First-principles data

formula & expt. & functional & atomic volume [Å³/atom] \\
\hline
langasite-type STGS & volume = 13.15 Å³/atom (diffraction) & HSE06 & 13.3 \\